formula  symmetry  theory  atomic volume [Å^3/atom]  experiment
RbYTe2  P63/mmc, No. 194  r2SCAN  37.6  -
TiIrO4  Cmmm  r2SCAN  10.6  -
GaSiO3  P-31m, No. 162  r2SCAN+rVV10  11.3  -
Y3GaN2  P63/mmc, No. 194  r2SCAN  18.0  -
CaPbF6  Fm-3m  r2SCAN  20.0  -
CoAlF5  Immm, No. 71  PBE0  11.7  -
VCo  Pm-3m, No. 221  r2SCAN  12.1  -
Sr3Ga2O6  P21/c  r2SCAN0  16.1  -
Ca4Fe9O17  P1, No. 1  r2SCAN+U  11.9  -
FeGe  P4/mmm, No. 123  r2SCAN  12.6  FeGe (P213): volume = 12.89 Å³/atom (diffraction)
ZrAs2  Pnma, No. 62  r2SCAN+rVV10  19.0  volume = 18.87 Å³/atom (diffraction)
CsVO3  Pbcm, No. 57  HSE06  22.1  volume = 19.11 Å³/atom (diffraction)
trigonal Ge4Sb2Te7  -  r2SCAN+rVV10  28.7  -
Ba(H2Se)(SeH)2  Pmc21, No. 26  r2SCAN+rVV10  20.3  -
C2F6  C2/m  r2SCAN+D4  12.1  -
Y2O2(CN2)  P63/mmc, No. 194  r2SCAN  13.9  -